## BaMg6Ag4 in P-6m2
r2SCAN results
lattice constant a: 7.974 Å
lattice constant c: 4.559 Å

## NiAs-type AlP
r2SCAN results
lattice constant a: 3.596 Å
lattice constant c: 5.689 Å

## WK<sub>3</sub>S<sub>4</sub> in I-43m, No. 217
r2SCAN results
lattice constant a: 7.695 Å

## AgAu<sub>2</sub> in Pnma, No. 62
r2SCAN results
lattice constant a: 5.866 Å
lattice constant b: 4.047 Å
lattice constant c: 8.809 Å
density: 15.94 g/cm³
mean distance to the nearest neighbour: 2.886 Å
shortest distance between two atoms: 2.884 Å

## Ni<sub>5</sub>Sc<sub>4</sub>La in P4/mmm, No. 123
r2SCAN results
lattice constant a: 3.205 Å
lattice constant c: 16.25 Å
density: 6.091 g/cm³
mean distance to the nearest neighbour: 2.734 Å
mean distance from La to its 14 nearest neighbours: 3.180 Å

## Au<sub>2</sub>Ni<sub>7</sub> in P-31m, No. 162
r2SCAN results
lattice constant a: 4.531 Å
lattice constant c: 6.228 Å

## Cs<sub>2</sub>GeSb<sub>2</sub> in C2/c, No. 15, In-for-Ge substitution, 1 in 6
r2SCAN results
lattice constant a: 10.86 Å
lattice constant b: 15.49 Å
lattice constant c: 7.280 Å
mean distance from the doped site to its 4 nearest neighbours: 2.873 Å
change in volume per atom: 1.064 %

## Ba<sub>2</sub>SiSe<sub>5</sub> in Cm, No. 8
HSE06 results
lattice constant a: 8.672 Å
lattice constant b: 10.55 Å
lattice constant c: 6.842 Å

## Ga2BP3 in P3m1
r2SCAN results
lattice constant a: 3.648 Å
lattice constant c: 9.034 Å

## Ti<sub>2</sub>S<sub>3</sub> in R-3, No. 148, Co-for-Ti substitution (site 2 of 3), 1 in 12
r2SCAN results
lattice constant a: 5.958 Å
lattice constant c: 17.28 Å
mean distance from the doped site to its 6 nearest neighbours: 2.444 Å
change in volume per atom: 0.111 %

## ordered BaS<sub>0.25</sub>Se<sub>0.75</sub> in Pmmm, No. 47
HSE06 results
lattice constant a: 4.649 Å
lattice constant b: 6.584 Å
lattice constant c: 9.308 Å

## Al<sub>4</sub>CO<sub>4</sub> in Cmc2<sub>1</sub>, No. 36, As-for-Al substitution (site 3 of 3), 1 in 16
HSE06 results
lattice constant a: 5.787 Å
lattice constant b: 8.551 Å
lattice constant c: 9.026 Å
mean distance from the doped site to its 4 nearest neighbours: 2.098 Å
change in volume per atom: 0.085 %

## Ni<sub>5</sub>PtFe<sub>2</sub> in R3m, No. 160
r2SCAN results
lattice constant a: 2.567 Å
lattice constant c: 49.31 Å

## ZrCaP<sub>2</sub>O<sub>8</sub> in C2/m, No. 12
r2SCAN results
lattice constant a: 8.199 Å
lattice constant b: 5.350 Å
lattice constant c: 7.200 Å
density: 3.378 g/cm³
mean distance to the nearest neighbour: 1.638 Å
β of the conventional cell: 90.39 °

## B1 ZnO, Y-for-Zn substitution, 6.25% Y
r2SCAN results
lattice constant a: 4.335 Å
mean distance from the doped site to its 6 nearest neighbours: 2.242 Å
change in volume per atom: 4.839 %

## In7GaSb8 in P-4m2
r2SCAN results
lattice constant a: 4.602 Å
lattice constant c: 26.02 Å

## MoTe<sub>2</sub> in P-6m2, No. 187, Ta-for-Mo substitution (site 2 of 3), 1 in 12
r2SCAN+rVV10 results
lattice constant a: 3.561 Å
lattice constant c: 28.56 Å
mean distance from the doped site to its 6 nearest neighbours: 2.765 Å
change in volume per atom: 0.237 %

## D019 InNi<sub>3</sub>, Si-for-Ni substitution, 1 in 18
r2SCAN results
lattice constant a: 5.348 Å
lattice constant c: 4.141 Å
change in volume per atom: 1.283 %

## M-NbGdO<sub>4</sub>, Ta-for-Gd substitution, 1 in 4
PBEsol results
lattice constant a: 6.912 Å
lattice constant b: 10.75 Å
lattice constant c: 5.041 Å
mean distance from the doped site to its 8 nearest neighbours: 2.144 Å
change in volume per atom: -5.471 %

## Sn3S5Se, P substituting for S (site 2 of 2) in a sheet, 1 in 20
r2SCAN results
lattice constant a: 6.397 Å
height between the outermost atoms: 3.144 Å
mean distance from the doped site to its 3 nearest neighbours: 2.619 Å
change in area per atom: -0.234 %

## B33 AlZr, Hf-for-Zr substitution, 1 in 12
r2SCAN results
lattice constant a: 3.360 Å
lattice constant b: 10.90 Å
lattice constant c: 4.274 Å
mean distance from the doped site to its 13 nearest neighbours: 3.119 Å
change in volume per atom: -0.378 %

## HBiSe<sub>2</sub>O<sub>6</sub>, 2D form
HSE06 results
lattice constant a: 4.778 Å
lattice constant b: 4.798 Å
height between the outermost atoms: 4.940 Å

## CuAg<sub>7</sub> in P-1, No. 2
r2SCAN results
lattice constant a: 4.935 Å
lattice constant b: 4.968 Å
lattice constant c: 5.771 Å

## B1 ZrC, Cd-for-Zr substitution, 6.25% Cd
r2SCAN results
lattice constant a: 4.720 Å
mean distance from the doped site to its 6 nearest neighbours: 2.460 Å
change in volume per atom: 0.554 %

## K<sub>2</sub>RbTeH in P4/mmm, No. 123, Cs-for-Rb substitution, 12.5% Cs
HSE06 results
lattice constant a: 5.437 Å
lattice constant c: 5.558 Å
mean distance from the doped site to its 2 nearest neighbours: 2.867 Å
change in volume per atom: 1.027 %

## Co2B in I4/mcm, Sn substituting for Co, 1 in 16
r2SCAN results
lattice constant a: 5.020 Å
lattice constant c: 4.267 Å
mean distance from the doped site to its 15 nearest neighbours: 2.560 Å
change in volume per atom: 4.191 %

## Nb5B2P in Fmmm, Bi substituting for P, 1 in 4
r2SCAN results
lattice constant a: 8.861 Å
lattice constant b: 8.866 Å
lattice constant c: 11.66 Å
mean distance from the doped site to its 10 nearest neighbours: 2.807 Å
change in volume per atom: 3.171 %

## Ga<sub>2</sub>In<sub>4</sub>Te<sub>3</sub>Se<sub>3</sub> in Cm, No. 8, As-for-Te substitution (next to 2 Ga and 1 In), 1 in 9
r2SCAN+D3(BJ) results
lattice constant a: 20.52 Å
lattice constant b: 4.079 Å
lattice constant c: 9.630 Å
mean distance from the doped site to its 3 nearest neighbours: 2.475 Å
change in volume per atom: -1.699 %

## LaYbO3 in Pnma
r2SCAN results
lattice constant a: 6.001 Å
lattice constant b: 8.483 Å
lattice constant c: 5.810 Å
density: 8.083 g/cm³
mean distance to the nearest neighbour: 2.245 Å
shortest distance between two atoms: 2.199 Å
observed: a = 6.033, b = 8.432, c = 5.843 Å (powder, diffraction, on the paper's own axes)

## FeRuSr<sub>4</sub>O<sub>8</sub> in Cmmm, No. 65
r2SCAN results
lattice constant a: 5.543 Å
lattice constant b: 12.50 Å
lattice constant c: 5.544 Å

## Sn<sub>2</sub>InAu<sub>2</sub>Sb in R3m, No. 160
r2SCAN results
lattice constant a: 4.953 Å
lattice constant c: 21.29 Å

## NaBa3BiO6 in R-3c
HSE06 results
lattice constant a: 10.40 Å
lattice constant c: 12.11 Å